Computed values

formula & space group & case & functional & remark & result & measured \\
\hline
WMoNb2S8 & Pmm2 & - & PET-OMAD-S (machine-learned potential) & doubtful: it includes the strain energy of another functional's geometry & energy of formation -1.04 eV/atom & - \\
SnRh4Sc2Ge & P4/nmm & - & PET-OMat-S (machine-learned potential) & - & energy of formation -0.87 eV/atom & - \\
HgCdO2 & P4/nmm & - & SevenNet-l3i5 (machine-learned potential) & - & volume 14.4 Å³/atom & HgCdO2 (C2/m): volume 15.04 Å³/atom (diffraction) \\
Pt3SSe3Te2 & Cm & +2% biaxial strain in the (001) plane & rev-vdW-DF2 & - & density of states within about 0.2 eV of the Fermi level 0.325 states/eV per atom; energy relative to the unstrained cell 8.646 meV/atom; mean in-plane stress, positive in tension 3.027 GPa & - \\